[HSE06@PBE] Mg2Zn2TeSe3 in Fmm2, +1.5% biaxial strain in the (001) plane, other dimensions held: computed bandgap = 2.3 eV
[MACE-MPA-0 (machine-learned potential)] ThGa₂ in No. 141: average volume per atom = 22 Å³ per atom [expt.: volume = 22.10 Å³/atom (diffraction)]
[PBE] CaV₂O₆ in No. 225: ρ = 3.758 g/cm³, average nearest-neighbor distance = 1.959 Å, unit-cell parameter a = 7.492 Å, mean V-site bond distance (CN = 6) = 1.873 Å
[PBE+U] NaCaCo₂F₇ in No. 74: unit-cell parameter a = 7.340 Å, b = 7.522 Å, lattice parameter c = 10.45 Å
[PBEsol] Y2NBr3 in Ibam, at 1.5 GPa: average volume per atom = 23 Å³ per atom
[HSE03] Bi₅SbS₉, isolated sheet: computed lowest direct bandgap = 1.514 eV
[PBE] IrCu₆Al in No. 166: D(E) averaged from about 0.2 eV below to about 0.2 eV above EF = 0.503 states/eV per atom
[LDA] Al4Te2SeS in P3m1: computed lowest direct bandgap = 1.073 eV
[WC] ZrNbN₂ in No. 164: D(E) averaged from about 0.4 eV below to about 0.4 eV above EF = 0.413 states/eV per atom
[PBE] In₃AlN₄ in No. 6, -2.25% uniaxial strain along [010]: E(ε) − E(0) = 4.327 meV/atom, uniaxial normal stress (compression negative) = -4.101 GPa
[PBE+U] CoZn₃V₈O₁₆ in No. 1: unit-cell parameter a = 6.031 Å, b = 6.052 Å, lattice parameter c = 8.613 Å
[r2SCAN] HgMg₃S₂Se₂ in No. 25: average volume per atom = 25 Å³ per atom
[r2SCAN] AuAg₂CuIn in No. 160, at 2 GPa (remark: doubtful): D(E) averaged from about 0.2 eV below to about 0.2 eV above EF = 0.251 states/eV per atom
[SevenNet-0 (machine-learned potential)] PdNiGeSi in No. 6: Voigt–Reuss–Hill shear modulus = 33.12 GPa, Young's modulus (Voigt–Reuss–Hill average) = 92.49 GPa
[PET-OMAD-S (machine-learned potential)] In₂GaSb₃ in No. 119: bulk modulus K = 44 GPa
[PBE] Na₂HgI₄ in No. 82: reciprocal of the direction-averaged inverse hole effective mass = 0.978 m_e
[PBE0@PBE] MgCd₂ZnTe₄ in No. 8, +1% biaxial strain in the (001) plane: computed bandgap = 2.3 eV
[PBEsol] FeB in No. 62: D(E) averaged from about 0.2 eV below to about 0.2 eV above EF = 0.791 states/eV per atom, spin polarization P close to the Fermi level = -77.54 %, largest atomic spin magnetic moment = 1.161 Bohr magnetons [expt.: ordered moment = 1.1 μB (for Fe, 4 K, magnetisation)]
[PBEsol] NaIn3 in Pm-3m: formation energy = -0.1 eV/atom
[PBE] tetragonal WSi2 in I4/mmm, -3.6% uniaxial strain along [001]: average strain perpendicular to the loading direction = 0.661 %
[PET-OMat-S (machine-learned potential)] Ti3C2Ta in P63/mmc: Voigt–Reuss–Hill shear modulus = 57.35 GPa, Young's modulus (Voigt–Reuss–Hill average) = 154.7 GPa, elastic constant C11 = 300.7 GPa, elastic constant C12 = 156.7 GPa, elastic constant C13 = 92.37 GPa, elastic constant C33 = 264.3 GPa
[non-SCC DFTB (tight binding)] w-BN, +1.5% biaxial strain in the (0001) plane, other dimensions held: electron effective mass m* = 0.72 m_e
[PBEsol] CdZnSi₂Se₆ in No. 146: reciprocal of the direction-averaged inverse hole effective mass = 0.851 m_e
[PBEsol] wurtzite-stannite Cu₂CdGeS₄ in No. 31: average volume per atom = 19 Å³ per atom [expt.: volume = 19.85 Å³/atom (diffraction)]